At the r²SCAN level, K3Be4As4 (P-6m2) shows a volume of 24.5 Å³/atom.
In the lab, LiBeN (P21/c) shows a volume of 8.58 Å³/atom (diffraction). According to HSE06, LiBeN (Pnma) has a volume of 6.8 Å³/atom.
According to r2SCAN+U+rVV10, LiTl2FeCl6 (Fm-3m) has a volume of 23.3 Å³/atom.
According to r2SCAN+U, Mn$_2$F$_3$ (P$\bar{3}$m1) has a volume of 13.4 Å³/atom.
At the r2SCAN+U level, FeAlF$_6$ (Fm$\bar{3}$m) shows a volume of 13.0 Å³/atom.
At the r²SCAN level, MnPd2 (Immm) shows a volume of 14.9 Å³/atom.
At the PBE level, Ba$_3$Gd$_2$Lu$_2$O$_9$ (R3) shows a volume of 17.3 Å³/atom.
According to PBE, Ti$_3$HC$_2$O$_2$ (P$\bar{3}$m1) has a volume of 9.6 Å³/atom.
At the r²SCAN level, Co3PdPtCu (C2) shows a volume of 12.6 Å³/atom.
At the r2SCAN+rVV10 level, K$_2$AgPdCl$_6$ (Fm$\bar{3}$m) shows a volume of 24.6 Å³/atom.
According to r²SCAN, Lu$_{10}$MgMn$_{12}$C$_{18}$ (I$\bar{4}$3m) has a volume of 12.2 Å³/atom.
At the r2SCAN+rVV10 level, BaCa2Br6 (Pnma) shows a volume of 34.3 Å³/atom.